When Nb2WO6 (P42/mnm) is calculated with r²SCAN+U, the bulk modulus B0 is 243 GPa.
We ran r²SCAN on Hf4GeC2P (P-6m2) and found that its bulk modulus B0 is 176 GPa.
We ran r²SCAN+rVV10 on C6H6ClN5 (P21) and found that its bulk modulus B0 is 18 GPa.
When SrPtSi (P213) is calculated with r²SCAN, the bulk modulus B0 is 88 GPa.
We ran r²SCAN on Na4GeO4 (P-1) and found that its bulk modulus B0 is 60 GPa.
We ran r²SCAN on WNi2Pt (I-4m2) and found that its bulk modulus B0 is 287 GPa.
When Sc(HPO4)(H2PO4)·H2O (P21/c) is calculated with r²SCAN, the bulk modulus B0 is 28 GPa.
When LiPrGe (P-62m) is calculated with r²SCAN, the bulk modulus B0 is 57 GPa.
When MgTiZn2 (P4/mmm) is calculated with r²SCAN, the bulk modulus B0 is 83 GPa.
When IrZnIn2 (P63/mmc) is calculated with r²SCAN, the bulk modulus B0 is 129 GPa.
When MgIr (C2/m) is calculated with r²SCAN, the bulk modulus B0 is 141 GPa.
When Nb2Co4Zn3 (C2/m) is calculated with r²SCAN, the bulk modulus B0 is 165 GPa.
When LaInS3 (P21/m) is calculated with r²SCAN, the bulk modulus B0 is 70 GPa.
When Mg3RhGa2 (Immm) is calculated with r²SCAN, the bulk modulus B0 is 74 GPa.
When CaV2F12 (P-1) is calculated with r²SCAN+rVV10, the bulk modulus B0 is 18 GPa.
When PdIn4 (P4/mmm) is calculated with r²SCAN, the bulk modulus B0 is 59 GPa.
When NbMoAl6 (P4/mmm) is calculated with r²SCAN, the bulk modulus B0 is 142 GPa.
We ran r²SCAN on Fe2Co2Ni2GaAl (P-4m2) and found that its bulk modulus B0 is 181 GPa.
When CrRu (Cmmm) is calculated with r²SCAN, the bulk modulus B0 is 203 GPa.
We ran r²SCAN+rVV10 on SrLaSbTe (R3m) and found that its bulk modulus B0 is 44 GPa.
When Sr2Au7Zn12 (P-6) is calculated with r²SCAN, the bulk modulus B0 is 85 GPa.
When C8H11N3O4 (P21) is calculated with r²SCAN+rVV10, the bulk modulus B0 is 23 GPa.
We ran r²SCAN on Ti2Pd3Cu2 (C2/m) and found that its bulk modulus B0 is 176 GPa.
We ran r²SCAN on Zr5Ge3P (P63/mcm) and found that its bulk modulus B0 is 133 GPa.
When Ho2CoGe2 (C2/m) is calculated with r²SCAN, the bulk modulus B0 is 99 GPa.
When YMn3Ni2 (Cmmm) is calculated with r²SCAN, the bulk modulus B0 is 97 GPa.
We ran r²SCAN on TiPd9In2 (P4/mmm) and found that its bulk modulus B0 is 170 GPa.
We ran r²SCAN on SrRh4As2 (P42/mnm) and found that its bulk modulus B0 is 162 GPa.
We ran r²SCAN on Cu8O7 (I-4m2) and found that its bulk modulus B0 is 137 GPa.
When Ru2Rh (C2/m) is calculated with r²SCAN, the bulk modulus B0 is 319 GPa.
We ran r²SCAN+rVV10 on C18H16O4S2 (P-1) and found that its bulk modulus B0 is 14 GPa.
When chalcostibite CuSbS2 (Pnma) is calculated with r²SCAN+rVV10, the bulk modulus B0 is 56 GPa. In experiments on it, the bulk modulus is 49 GPa (single crystal, synchrotron single-crystal XRD in neon).